Simulation summary

Task: estimate the DFT (r2SCAN) result for BaSe3 (barium triselenide) (P-42_1m).
Answer: atomic volume 29 Å³ per atom
Measurements on BaSe3 (P-421m) find a volume of 28.15 Å³/atom (diffraction).

Q: What does rev-vdW-DF2 give for Ca2TeI2 (R-3m)?
A: The atomic volume is 37 Å³ per atom.